Simulation summary

| Crystal | Symmetry | Case | measured | Functional | Remark | Result |
|---|---|---|---|---|---|---|
| trigonal Pt3SeS5 | P3m1 | +1.5% biaxial strain in the (0001) plane | - | rev-vdW-DF2 | - | volume 18.6 Å³/atom |
| orthorhombic Fe3Pt2Ni3 | Pmmm | - | - | PBEsol | - | magnetic moment 1.38 μ_B/atom |
| GeSi3 | R3m | - | - | MACE-MPA-0 (machine-learned potential) | - | volume 21.1 Å³/atom |
| monoclinic Ti3GeO8 | P2 | - | - | revPBE | - | electron band mass 1.60 m₀ |
| WCTe | Cmc21 | - | - | PBE+D3(BJ) | - | N(E) within ~0.2 eV of E_F 0.491 states/eV per atom |
| orthorhombic B4N3P | Imm2 | - | - | GFN1-xTB (tight binding) | - | volume 10.3 Å³/atom |
| Li3Bi | P63/mmc | -2.4% uniaxial strain along [0001] | - | PW91 | - | electron band mass 0.28 m₀ |
| Cu6SnGe | Pmm2 | +1.6% uniaxial strain along [010], other dimensions held | - | PBE | - | calculated band gap 0.00 eV |
| Ti3CN2 | P-3m1 | +1.5% biaxial strain in the (11-20) plane, other dimensions held | - | GFN1-xTB (tight binding) | - | E_strained − E_unstrained 7.999 meV atom⁻¹; mean in-plane normal stress in the tension-positive convention 7.984 GPa |
| In4Se3S | P3m1 | P3m1 order with 0% unlike pairs | - | LDA | doubtful: it includes the strain energy of another functional's geometry | formation energy from the elements -0.50 eV/atom |
| rhombohedral IrCo3GeSi3 | R3 | - | - | SevenNet-0 (machine-learned potential) | - | wavenumber of the lowest-lying optical phonon at the Brillouin zone centre (negative if imaginary) 109.8 1/cm |
| tetragonal Li2CaSiO4 | I-42m | - | volume = 10.33 Å³/atom (diffraction) | r2SCAN | - | volume 10.2 Å³/atom |
| cubic NaLaTi2O6 | Fm-3m | - | - | PBE | - | bulk modulus B 180 GPa |
| rhombohedral AuGaO2 | R-3m | - | - | MACE-MPA-0 (machine-learned potential) | - | bulk modulus B 132 GPa |
| Fe5Pt3Ni4 | Pm | +2.4% biaxial strain in the (001) plane | - | PBEsol | - | maximum first-shell Fe–neighbour separation r_max 2.733 angstrom; perpendicular strain ε_⊥ along the (001) normal -1.677 % |
| In4AlAs5 | R3m | +1.5% shear strain between [0001] and [1-100] | - | PBEsol | - | E_strained − E_unstrained 0.467 meV atom⁻¹; shear stress τ 0.366 GPa |
| rock-salt CdSe | - | - | CdSe (P63mc): shear modulus = 15.3 GPa, Young's modulus = 50 GPa, Poisson's ratio = 0.37 | MACE-MPA-0 (machine-learned potential) | - | Voigt–Reuss–Hill shear modulus 26.28 GPa; polycrystalline Young's modulus (Hill) 68.32 GPa; C11 97.04 GPa; C12 36.89 GPa; C44 24.01 GPa; isotropic Poisson ratio (VRH) 0.300 |
| matlockite (PbFCl) | - | -3% biaxial strain in the (001) plane | unstrained PbFCl (P4/nmm): optical gap = 4.59 eV (single crystal, transmission edge) | HSE06@PBE | - | calculated band gap 4.33 eV |
| orthorhombic Pb2BiNbO6 | Pmm2 | - | - | rev-vdW-DF2 | - | electron band mass 0.54 m₀ |
| monoclinic Cu4Al3 | C2/m | +2% biaxial strain in the (001) plane | - | r2SCAN | - | maximum first-shell Cu–neighbour separation r_max 2.793 angstrom; perpendicular strain ε_⊥ along the (001) normal -3.390 % |
| orthorhombic MoCr2CoB3 | Cmcm | - | - | PBE | - | unit-cell edge length a 3.056 angstrom; cell length b 8.149 angstrom; cell length c 10.40 angstrom |
| tetragonal Fe3Co2Ni3 | P-4m2 | - | - | PET-OMat-S (machine-learned potential) | - | formation energy from the elements -0.03 eV/atom |
| rhombohedral CsTe2O6 | R-3m | +1% biaxial strain in the (11-20) plane | unstrained CsTe2O6 (R-3m): volume = 15.55 Å³/atom (298 K, diffraction) | PET-MAD-S 1.6 (machine-learned potential) | doubtful | volume 16.1 Å³/atom |
| Mn2PCl | R-3m | at 1.5 GPa | - | PBE | - | unit-cell edge length a 3.675 angstrom; cell length c 17.85 angstrom; ρ 4.206 g/cc; ⟨d_NN⟩ 2.494 angstrom; shortest center-to-vertex distance in the P coordination polyhedron 2.372 angstrom; maximum first-shell P–neighbour separation r_max 2.372 angstrom |
| P-Ti3AlC | - | at 2 GPa | Ti3AlC (Pm-3m) at ambient pressure: a = 4.156 Å (powder) | PBEsol | - | unit-cell edge length a 4.125 angstrom; ρ 4.321 g/cc; ⟨d_NN⟩ 2.233 angstrom; shortest center-to-vertex distance in the C coordination polyhedron 2.062 angstrom; maximum first-shell C–neighbour separation r_max 2.062 angstrom; change in cell volume -1.192 % |
| orthorhombic RbMgHBr2 | Pmmm | - | - | MACE-MPA-0 (machine-learned potential) | without LO-TO splitting | highest optical phonon frequency at Γ 1025 1/cm |
| hexagonal PbBr2 | P63mc | - | PbBr2 (Pnma): band gap = 4.1 eV (8 K, two-photon excitation spectroscopy) | GW (G0W0 from PBEsol) | - | calculated E_g^dir 3.631 eV |
| rhombohedral Li3Fe3PdO8 | R-3m | +1.6% biaxial strain in the (0001) plane | - | PBEsol | - | magnetic moment 0.98 μ_B/atom |
| tetragonal Pb2HfTiO6 | I4mm | at 5 GPa | - | r2SCAN | - | wavenumber of the lowest-lying optical phonon at the Brillouin zone centre (negative if imaginary) -51.18 1/cm; ε_∞ (isotropic average) 6.233; long-wavelength refractive index n_∞ averaged over polarisation directions 2.497; optical anisotropy Δn (n_e − n_o) -0.041 |
| trigonal Hf2Ti2AlN3 | P-3m1 | +1.5% biaxial strain in the (0001) plane, other dimensions held | - | PBEsol | - | N(E) within ~0.4 eV of E_F 0.308 states/eV per atom; E_strained − E_unstrained 8.232 meV atom⁻¹; mean in-plane normal stress in the tension-positive convention 7.172 GPa |
| trigonal Mg3ZnO4 | P-3m1 | P-3m1 order with 50% unlike pairs | - | mBJ | - | calculated band gap 4.27 eV |
| rutile VO2 | - | -1.5% uniaxial strain along [001] | unstrained VO2 (monoclinic M1, P21/c): band gap = 0.6 eV | PBEsol | - | calculated band gap 0.00 eV |